Computed values

trigonal TiLiNaF6 (space group P312, #149)
functional: HSE06
calculated band gap: 6.95 eV

orthorhombic AlCdF5 (space group Immm, #71)
functional: r2SCAN
density: 4.243 g/cm³
mean distance to the nearest neighbour: 1.848 Å
lattice constant a: 3.644 Å
lattice constant b: 6.409 Å
lattice constant c: 7.855 Å
mean distance from the Cd site to its 2 nearest neighbours: 2.158 Å

tetragonal Sc4PTe4 (space group I4/m, #87)
functional: r2SCAN
density: 4.985 g/cm³
mean distance to the nearest neighbour: 2.717 Å
lattice constant a: 9.009 Å
lattice constant c: 5.919 Å
mean distance from the P site to its 4 nearest neighbours: 2.564 Å

β-BBO, -2% uniaxial strain along [0001]
functional: r2SCAN
lattice constant a: 12.60 Å
lattice constant c: 12.45 Å
density: 3.890 g/cm³
mean distance to the nearest neighbour: 1.528 Å
shortest distance from O to its first shell of neighbours: 1.318 Å
longest distance from O to its first shell of neighbours: 1.415 Å
measured: unstrained BaB2O4 (β, R3c): a = 12.532, c = 12.712 Å, density = 3.85 g/cm³ (single crystal)

trigonal Al3Ni5 (space group P3m1, #156)
functional: PET-OMat-S (machine-learned potential)
elastic constant C44: 47.75 GPa
Poisson's ratio (Hill average): 0.337
longitudinal speed of sound in a polycrystal: 5.847 km/s
transverse speed of sound in a polycrystal: 2.900 km/s
elastic Debye temperature: 420.7 K

orthorhombic Co2SrGeP (space group Fmm2, #42), Fmm2 order
functional: PBEsol
formation energy: -0.68 eV/atom

Sn3HfS3Se5 (space group P3m1)
functional: rev-vdW-DF2
onset of strong absorption (10 per μm): 1.629 eV
reflectance at 589 nm: 39.81 %
refractive index at 589 nm: 4.078
extinction coefficient at 589 nm: 1.146
refractive index at 193 nm: 1.431
extinction coefficient at 193 nm: 2.418

Zr5Se8 (space group R-3m)
functional: PBEsol
formation energy: -1.41 eV/atom

orthorhombic InBiCa2S5 (space group Cmc21, #36)
functional: GAM
remark: doubtful: it includes the strain energy of another functional's geometry
formation energy: -0.91 eV/atom

trigonal ZrHf2SiC4 (space group P3m1, #156), P3m1 order with 40% unlike pairs
functional: PBEsol
volume: 14.4 Å³/atom

bixbyite In2O3 (space group Ia-3), -1.5% biaxial strain in the (111) plane
functional: HSE06
calculated smallest direct gap: 2.657 eV
measured: unstrained In2O3 (cubic, Ia-3): band gap = 2.8 eV (direct)

PbFCl-type bismuth oxybromide, -4.5% biaxial strain in the (001) plane, other dimensions held
functional: rev-vdW-DF2
onset of strong absorption (10 per μm): 3.492 eV
reflectance at 589 nm: 24.39 %
refractive index at 589 nm: 2.951
extinction coefficient at 589 nm: 0.000
refractive index at 193 nm: 1.784
extinction coefficient at 193 nm: 2.469
measured: BiOBr (layered BiOBr, P4/nmm): refractive index = 2.2 (nanostructure, at 1550 nm, in the basal plane, spectral ellipsometry)

trigonal GaMnInF6 (space group P312, #149)
functional: HSE06
net magnetic moment: 0.56 μB/atom

trigonal rubidium lithium molybdate (space group P31c, #159)
functional: vdW-DF-cx
formation energy: -2.31 eV/atom

trigonal SrBa2Sb2 (space group P-3m1, #164)
functional: PBEsol
shear modulus (Hill average): 12.50 GPa
Young's modulus (Hill average): 32.81 GPa
elastic constant C11: 47.86 GPa
elastic constant C12: 26.32 GPa
elastic constant C13: 17.30 GPa

tetragonal Pt3Co (space group P4/nmm, #129), on the lattice of CoMn3
functional: PBEsol
density of states within about 0.2 eV of the Fermi level: 1.104 states/eV per atom
spin polarisation near the Fermi level: -7.38 %
magnetocrystalline anisotropy (positive for an easy axis): -0.001 meV/atom
magnetocrystalline anisotropy per volume (positive for an easy axis): -0.011 MJ/m³
orbital moment of the most magnetic element: 0.010 μB
measured: Co0.25Pt0.75 (alloy, disordered fcc, Fm-3m): magnetic anisotropy constant = 0.25 MJ/m³ (perpendicular anisotropy energy, (111)-textured 200 Å-class film grown at 200 °C on Pt underlayer)

Sc3Ni2Si4 (space group C2/m)
functional: PBEsol
density of states within about 0.2 eV of the Fermi level: 0.482 states/eV per atom

rhombohedral BiCs6SbS6 (space group R3m, #160)
functional: PBEsol
onset of strong absorption (10 per μm): 2.810 eV
reflectance at 589 nm: 18.68 %
refractive index at 589 nm: 2.522
extinction coefficient at 589 nm: 0.002
refractive index at 193 nm: 1.856
extinction coefficient at 193 nm: 1.412

SrPd2AsP3 (space group Imm2), +1.6% biaxial strain in the (010) plane
functional: PET-OMat-S (machine-learned potential)
energy relative to the unstrained cell: 4.270 meV/atom
mean in-plane stress, positive in tension: 2.013 GPa

rhombohedral CuRbCs4Sb2 (space group R-3m, #166), -1% uniaxial strain along [1-100]
functional: r2SCAN
remark: doubtful
hole mass (harmonic mean over directions): 1.014 m_e

hexagonal GaAgZr (space group P-62m, #189)
functional: PBEsol
density of states within about 0.2 eV of the Fermi level: 0.368 states/eV per atom
shear modulus (Hill average): 48.59 GPa
Young's modulus (Hill average): 129.1 GPa
elastic constant C11: 179.9 GPa
elastic constant C12: 90.69 GPa
elastic constant C13: 105.7 GPa

tetragonal Cu5Ru3Ta8 (space group P4mm, #99)
functional: r2SCAN
density: 14.06 g/cm³
mean distance to the nearest neighbour: 2.636 Å
lattice constant a: 4.521 Å
lattice constant c: 11.96 Å
mean distance from the Ta site to its 14 nearest neighbours: 2.925 Å

orthorhombic SiI3At (space group Pmn21, #31), at 4 GPa
functional: HSE06+D3
lattice constant a: 7.912 Å
lattice constant b: 6.765 Å
lattice constant c: 6.458 Å
density: 5.946 g/cm³
mean distance to the nearest neighbour: 2.428 Å
shortest distance from Si to its first shell of neighbours: 2.407 Å

monoclinic Pb4CdZn2STe6 (space group Cm, #8)
functional: r2SCAN
mean distance from the Pb site to its 4 nearest neighbours: 3.127 Å

tetragonal WZr4 (space group I4/m, #87)
functional: GAM
volume: 21.7 Å³/atom

monoclinic ordered AgCdIn0.5Ga0.5 (space group Pm, #6), +2.4% biaxial strain in the (001) plane
functional: HSE06
remark: doubtful: it relaxed to a cell whose proportions differ from the given one's by over 8%
density of states within about 0.2 eV of the Fermi level: 0.297 states/eV per atom
energy relative to the unstrained cell: 7.327 meV/atom
mean in-plane stress, positive in tension: 2.270 GPa

cubic CoLu (space group Pm-3m, #221)
functional: PBEsol+DMFT
largest lasting moment of a d shell in the paramagnet: 0.297 μB
largest instantaneous moment of a d shell: 1.422 μB
mass enhancement of the quasiparticles: 1.635

cubic TlCuPdZr (space group F-43m, #216), on the lattice of ZrPdAuTl
functional: r2SCAN
mean distance to the nearest neighbour: 2.914 Å
mean distance from the Cu site to its 8 nearest neighbours: 2.914 Å

Au4ZnCdO8 (space group F-43m)
functional: SevenNet-l3i5 (machine-learned potential)
lowest optical phonon at the zone centre (negative if imaginary): -339.4 cm⁻¹

tetragonal In3KAs2Se2 (space group P-4m2, #115)
functional: SG4
volume: 31.6 Å³/atom

monoclinic C5H3Cl2HgI2Bi (space group C2/c, #15)
functional: LDA
hole mass (harmonic mean over directions): 2.575 m_e

LuZr4In (space group Cmmm)
functional: r2SCAN
volume: 23.8 Å³/atom